## monoclinic CdBr₃ (space group C2, monoclinic)
HSE06 results
remark: doubtful: it relaxed to a cell whose proportions differ from the given one's by over 8%
calculated energy gap: 3.59 eV

## trigonal Sr₃Ag₂Mg₂P₄ (space group P3̄m1, trigonal)
rMS-RPBEl results
electron band mass: 0.45 m_e

## rhombohedral In₂Ga₃Al₂Sb₇ (space group R3m, rhombohedral)
PET-MAD-S 1.6 (machine-learned potential) results
remark: without LO-TO splitting
highest-frequency Γ mode without LO–TO splitting: 317 cm⁻¹

## Mg2CdHg4S7 (space group R3m)
PBEsol results
VRH shear modulus G: 16.50 GPa
VRH-averaged elastic modulus E: 45.29 GPa
single-crystal elastic constant C11: 88.46 GPa
single-crystal elastic constant C12: 49.28 GPa
single-crystal elastic constant C13: 42.13 GPa

## tetragonal Ti₄WCo₃ (space group P4/mmm, tetragonal)
HSEsol results
mean density of states in a window of roughly ±0.2 eV centred on EF: 0.575 states/eV per atom

## orthorhombic WRuAl₂ (space group Amm2, orthorhombic)
r²SCAN+SOC results
V/N: 14.5 Å³ per atom

## Au3Cu (space group Pm-3m), +1.2% shear strain between [110] and [001]
PET-OMat-S (machine-learned potential) results
remark: without LO-TO splitting
highest-frequency Γ mode without LO–TO splitting: 154 cm⁻¹

## monoclinic ordered Cs₀.₅Rb₀.₅ZnI₃ (space group Cm, monoclinic)
r2SCAN results
remark: doubtful
harmonic mean of the directional hole effective masses: 1.598 m_e

## orthorhombic PbHg₄S₅ (space group Imm2, orthorhombic)
r2SCAN results
V/N: 27.7 Å³ per atom

## trigonal TlMgBiBr₆ (space group P312, trigonal)
AM05 results
enthalpy of formation: -1.25 eV atom⁻¹

## 6H-silicon carbide (space group P6₃mc, hexagonal), -0.5% biaxial strain parallel to (101̄0)
Tersoff (force field) results
energy difference ΔE with respect to the unstrained lattice: 0.917 meV per atom
mean in-plane stress σ∥ (positive = tensile): -2.939 GPa

## bcc tellurium hexafluoride
r²SCAN+D3(BJ) results
remark: doubtful: two programs disagree under rev-vdW-DF2
V/N: 17.3 Å³ per atom

## trigonal HfTiBS (space group P3̄m1, trigonal)
r2SCAN results
mean density of states in a window of roughly ±0.2 eV centred on EF: 0.445 states/eV per atom

## ZrRu4Al3 (space group P4/mmm)
PBEsol results
enthalpy of formation: -0.65 eV atom⁻¹

## hexagonal ZrAg₅ (space group P6̄2m, hexagonal)
r2SCAN results
c-axis resistivity scaling figure of merit (ρ0λ): 14.77 10⁻¹⁶ Ω m²

## monoclinic Al₃P₂As (space group Cm, monoclinic)
optPBE-vdW results
remark: doubtful
electron band mass: 0.33 m_e

## tetragonal Hf₂MnFeRu₄ (space group I4/mmm, tetragonal)
PET-OMat-S (machine-learned potential) results
bulk modulus: 203 GPa

## orthorhombic Ti₂NbAl₅ (space group Pmmm, orthorhombic)
PET-OMAD-S (machine-learned potential) results
bulk modulus: 113 GPa

## SrSnO3 (space group Cmcm), +0.8% uniaxial strain along [100]
rigid-ion Morse (force field) results
V/N: 13.4 Å³ per atom
observed: unstrained SrSnO3 (Pnma): volume = 13.13 Å³/atom (diffraction)

## BaWF6 (space group Fm-3m), -1% uniaxial strain along [001]
r2SCAN results
remark: doubtful: the average over energy may be far from the value at the Fermi level itself, and can even change the other way
mean density of states in a window of roughly ±0.2 eV centred on EF: 1.960 states/eV per atom

## rhombohedral Zr₃SeS₅ (space group R3, rhombohedral)
rVV10 results
enthalpy of formation: -1.64 eV atom⁻¹

## trigonal Mo₃SSe₃Te₂ (space group P3m1, trigonal)
r²SCAN-L results
mean density of states in a window of roughly ±0.2 eV centred on EF: 0.344 states/eV per atom

## trigonal InSbSSe₂ (space group P3m1, trigonal)
LDA results
electron band mass: 0.18 m_e

## rhombohedral Sr₂AuO₂Br (space group R3̄m, rhombohedral)
MACE-MPA-0 (machine-learned potential) results
V/N: 23.7 Å³ per atom